compound	space group	theory	theoretical band gap E_g [eV]	experiment
KAlTe2	C2/c	HSE06+D3	2.85	-
B3LiN6Sr4	No. 229	G0W0 with spin-orbit coupling	3.94	-
Br6Ga2Sn	No. 146	hybrid DFT (HSE06)	3.18	-
La7Nb24O72Y	No. 8	hybrid DFT (HSE06)	3.31	-
In2SnTe	I-42d	hybrid DFT (HSE06)	0.34	-
O4SiZr	No. 141	PBE0	7.27	band gap = 7.1 eV (estimate from synchrotron-excited luminescence spectra)
O12TeW3	No. 1	hybrid DFT (HSE06)	3.43	-
AgCdInSe3	No. 20	hybrid DFT (HSE06)	1.07	-